formula & symmetry & system & method & remark & result & observed \\
\hline
Cs2TeS2 & #36 & - & DFT-HSE06 & - & hole mass (harmonic mean over directions) 3.810 m_e & - \\
NbRe3 & #131 & - & PET-MAD-S 1.6 (machine-learned potential) & - & volume 16 Å³ per atom & - \\
Rb2HfCl2I4 & C2/m & - & DFT-HSE06 & - & energy of formation -1.7 eV per atom & - \\
Ag3CuS2 & R-3m & - & DFT (LDA) & - & mean electron mass 0.39 electron masses & - \\
Ta2MoCB2 & Pm & - & DFT-PBEsol & - & longitudinal speed of sound in a polycrystal 6.462 km/s; transverse speed of sound in a polycrystal 3.685 km/s; elastic Debye temperature 541.4 K & - \\
LaAgSe2 & #10 & - & DFT-PBEsol & - & energy of formation -1.3 eV per atom & - \\
Mg3Zn3S2Se4 & #8 & - & MACE-MPA-0 (machine-learned potential) & - & lowest optical phonon at the zone centre (negative if imaginary) 51.33 cm⁻¹ & - \\
Ag2CuAsS4 & #121 & - & DFT-PBEsol & - & bulk modulus 71 GPa & - \\
Ru2Al3 & #139 & under biaxial strain of -3% in the (110) plane & DFT-HSE06 & without LO-TO splitting & top optical phonon 457 cm⁻¹ & - \\
LiRbTe & F-43m & - & DFT-PBEsol & - & volume 38 Å³ per atom & - \\
KErTe2 & #166 & - & DFT-r2SCAN & doubtful: the cell isn't fully relaxed & volume 36 Å³ per atom & volume 34.06 Å³/atom (diffraction) \\
Al4NP2As & #115 & - & DFT-r2SCAN & - & energy of formation -0.7 eV per atom & - \\